With DFT-r2SCAN, we obtain for Pb substituting for Ag in RbAg2PS2Se2 [C2] (1 in 8) a theoretical largest E_g near the Fermi energy of 0.897 eV and a theoretical HOMO-LUMO gap of 0.411 eV. Calculations on In at the Sn position in Hf2SnS3Se3 [P3m1, trigonal] (1/4 substitution) with r2SCAN+D3(BJ) yield a theoretical largest E_g near the Fermi energy of 0.755 eV and a theoretical HOMO-LUMO gap of 0.000 eV. With PBEsol+D3, we obtain for Sn at the In position in InAl3B2P6 [P1, triclinic] (1/4 substitution) a theoretical largest E_g near the Fermi energy of 0.653 eV and a theoretical HOMO-LUMO gap of 0.000 eV. Calculations on the neutral Ge self-interstitial in Ge5Si7 [P-4m2, tetragonal] (calculated in a cell of 48 atoms) with DFT-r2SCAN yield a theoretical largest E_g near the Fermi energy of 0.469 eV and a theoretical HOMO-LUMO gap of 0.000 eV. Calculations on a neutral Cd-on-Zn antisite in Mg3CdZn2O6 [C222] (24-atom cell) with DD-r2SCANH yield a theoretical largest E_g near the Fermi energy of 4.300 eV and a theoretical HOMO-LUMO gap of 4.300 eV. With DFT-HSE06, we obtain for O substituting for S (site 3 of 4) in In4SiS4 [Cc] (1 in 16) a theoretical largest E_g near the Fermi energy of 0.642 eV and a theoretical HOMO-LUMO gap of 0.642 eV. Calculations on Bi substituting for Pb in K2PbO3 [Cmc21] (1 in 6) with DFT-HSE06 yield a theoretical largest E_g near the Fermi energy of 1.477 eV, a theoretical HOMO-LUMO gap of 0.858 eV, a total spin moment per cell of 1 μB and a largest single-site spin moment (m_max) of 0.205 μB. With DFT-PBEsol, we obtain for Na at the K position in KBrF4 (potassium tetrafluorobromate(III)) [I4/mcm, tetragonal] (1/4 substitution) a theoretical largest E_g near the Fermi energy of 3.201 eV and a theoretical HOMO-LUMO gap of 3.201 eV. With HISS, we obtain for Sc substituting for Ca (site 1 of 3) in breyite (CaSiO3) [P-1] (1 in 6) a theoretical largest E_g near the Fermi energy of 5.940 eV, a theoretical HOMO-LUMO gap of 1.675 eV, a total spin moment per cell of 1 μB and a largest single-site spin moment (m_max) of 0.694 μB. With revPBE0, we obtain for KGaPo2 [I4/mcm, tetragonal] a theoretical largest E_g near the Fermi energy of 1.845 eV and a theoretical HOMO-LUMO gap of 1.845 eV. With r2SCAN-L, we obtain for In at the Ga position in CaGa2As2 [P63/mmc, hexagonal] (1/28 substitution) a theoretical largest E_g near the Fermi energy of 0.219 eV and a theoretical HOMO-LUMO gap of 0.219 eV. Calculations on Rh at the Si position (4-fold site) in γ-silicon nitride (16.7% Rh doping) with PBEsol+SOC (remark: doubtful: the moment doesn't fit the electron count, so bands are partly filled on this k-mesh) yield a theoretical largest E_g near the Fermi energy of 1.876 eV and a theoretical HOMO-LUMO gap of 0.000 eV. Experimentally, undoped Si3N4 (c (cubic), Fd-3m) has a band gap of 4.8 eV. Calculations on B4N3P [Amm2] with DFT-HSE06 yield a theoretical largest E_g near the Fermi energy of 1.380 eV and a theoretical HOMO-LUMO gap of 1.380 eV. With CAM-B3LYP+SOC, we obtain for Se at the Te position (next to 2 Mg and 2 Zn) in MgZn3STe3 [Pm, monoclinic] (1/12 substitution) a theoretical largest E_g near the Fermi energy of 3.880 eV and a theoretical HOMO-LUMO gap of 3.880 eV. Calculations on Ge at the Si position in chalcopyrite magnesium silicon arsenide [I-42d, tetragonal] (1/16 substitution) with N12-SX yield a theoretical largest E_g near the Fermi energy of 1.933 eV and a theoretical HOMO-LUMO gap of 1.933 eV. Experimentally, undoped MgSiAs2 (I-42d) has an optical gap of 1.83 eV (at an unstated temperature). With r2SCAN+SOC, we obtain for neutral antisite Sc on the In sublattice (site 2 of 3) in Sc3In3AlN7 [R3m, rhombohedral] (calculated in a cell of 42 atoms) a theoretical largest E_g near the Fermi energy of 1.487 eV and a theoretical HOMO-LUMO gap of 1.487 eV.